C10H6Tl2F4N4 (space group C2/m) by rVV10 → effective mass of electrons 2.15 m₀
ZnGaF5 (space group Immm), -1.5% uniaxial strain along [100] by GGA-PBEsol → effective mass of electrons 0.42 m₀
BaCrO4 (barium chromate) (space group I41/a) by GGA-PBEsol → effective mass of electrons 3.48 m₀
YSCl (space group Pmmn) by MGGAC (remark: doubtful) → effective mass of electrons 0.79 m₀
CClN (space group P4/nmm) by HSE06+D3 → effective mass of electrons 0.77 m₀
Sr2HfPtO6 (space group Fm-3m), at a pressure of 10 GPa by TASK (remark: doubtful) → effective mass of electrons 0.42 m₀
GeCl3F3Si (space group C2/m), at a pressure of 1 GPa by HSE06+D3 → effective mass of electrons 0.79 m₀
PCl5 (phosphorus pentachloride) (space group P21/c) by optPBE-vdW → effective mass of electrons 1.08 m₀
C2H6Zn (space group P21/c), at a pressure of 1 GPa by rVV10 → effective mass of electrons 1.25 m₀
Zn6S5Se (space group R3m) by GGA-PBEsol → effective mass of electrons 0.16 m₀
ZnTe (zinc telluride) (space group P6422) by WC → effective mass of electrons 0.06 m₀ [lab value: ZnTe (F-43m): electron mass 0.13 m_e]
Zn6S5Te (space group C2) by DFT-LDA → effective mass of electrons 0.14 m₀
Ti2GeSiO8 (space group I-4) by r²SCAN (remark: doubtful) → effective mass of electrons 3.65 m₀
Mg2Zn2TeS3 (space group Cm) by LDA+U → effective mass of electrons 0.17 m₀
ZrTiO4 (zirconium titanate) (space group I41md) by PBEsol+U → effective mass of electrons 1.09 m₀
ZrTiPd2Si2 (space group R3m), +0.8% biaxial strain in the (11-20) plane by r²SCAN (remark: doubtful) → effective mass of electrons 0.99 m₀
InAlP2 (space group P-4m2), at a pressure of 2 GPa by GGA-PBEsol → effective mass of electrons 0.33 m₀
C8H8BrNSe2 (space group P21) by r2SCAN+D3(BJ) → effective mass of electrons 2.29 m₀
Sc5Ga3N8 (space group P2/m) by mBEEF (remark: doubtful) → effective mass of electrons 0.43 m₀
C6H18AlCl3N2 (space group Pnma) by r2SCAN+D4 → effective mass of electrons 1.15 m₀
Pb2SnTiO6 (space group P4/mmm) by GGA-PBEsol (remark: doubtful) → effective mass of electrons 0.71 m₀
SiBr4 (silicon tetrabromide) (space group I-43m), at a pressure of 1 GPa by DFT-LDA → effective mass of electrons 1.04 m₀
C14H24Pb2 (space group C2/m) by DFT-LDA (remark: doubtful) → effective mass of electrons 1.31 m₀
Rb2CaSe2O8 (space group R-3m), under biaxial strain of -2.25% in the (0001) plane by HSE → effective mass of electrons 0.48 m₀
NaMg2AlSeS3 (space group Cm), +2% biaxial strain in the (010) plane, other dimensions held by mTASK → effective mass of electrons 0.45 m₀
H2CdF4 (space group C2/m), at a pressure of 5 GPa by TASK → effective mass of electrons 0.56 m₀
C24H12Cl6 (space group P-1) by TASK (remark: doubtful) → effective mass of electrons 2.81 m₀
La3Y2GaO9 (space group P3m1) by r²SCAN → effective mass of electrons 0.88 m₀
CsHgAlP2 (space group C2/m) by SCAN → effective mass of electrons 0.24 m₀
Cd2Zn4S2TeSe3 (space group Cm), under uniaxial strain of +2% in the [001] direction, other dimensions fixed by GGA-PBEsol → effective mass of electrons 0.09 m₀
Hf2ZrTiO8 (space group C2/m), under biaxial strain of +1.5% in the (001) plane by r²SCAN → effective mass of electrons 1.23 m₀
Sb7O5F11 (space group C2) by GGA-PBEsol (remark: doubtful) → effective mass of electrons 1.22 m₀